DFT results

PBE gives Fe$_2$Co$_2$PtNi in P4/mmm, no. 123 a formation energy from the elements of -0.02 eV/atom. PET-OMat-S (machine-learned potential) gives an isolated sheet of VSnSe$_4$ a formation energy from the elements of -0.45 eV/atom. LDA predicts that W$_2$Mo$_2$S$_3$Se$_5$ in P3m1, no. 156 (remark: doubtful: it includes the strain energy of another functional's geometry) has a formation energy from the elements of -0.81 eV/atom. optB86b-vdW predicts that Ti2MoCN2 in No. 44 (remark: doubtful: it includes the strain energy of another functional's geometry) has a formation energy from the elements of -1.21 eV/atom. PBE gives Pt3Cu in P-6m2 (remark: doubtful: it includes the strain energy of another functional's geometry) a formation energy from the elements of -0.02 eV/atom. RPBE predicts that ScInN$_2$ in C2/m, no. 12 (remark: doubtful: it includes the strain energy of another functional's geometry) has a formation energy from the elements of -0.57 eV/atom. PBE+U gives Ca$_3$Cr$_2$O$_6$ in I4/mmm, no. 139 a formation energy from the elements of -2.79 eV/atom. LDA predicts that TiAl in P$\bar{6}$m2, no. 187 has a formation energy from the elements of -0.27 eV/atom. When TiAl (P4/mmm) is measured, the formation enthalpy is -72.7 kJ/mol, or -0.377 eV per atom. PBEsol predicts that GeSi$_9$C$_2$ in Pm, no. 6 has a formation energy from the elements of 0.16 eV/atom. LAK predicts that Y$_2$Pt$_2$SiTe in R3m, no. 160 (remark: doubtful: it includes the strain energy of another functional's geometry) has a formation energy from the elements of -1.11 eV/atom. LDA gives Cu$_2$Cd$_2$N in P4/mmm, no. 123 a formation energy from the elements of 0.30 eV/atom. PBEsol predicts that CsNaOs$_4$O$_{12}$ in I$\bar{4}$m2, no. 119 has a formation energy from the elements of -1.24 eV/atom.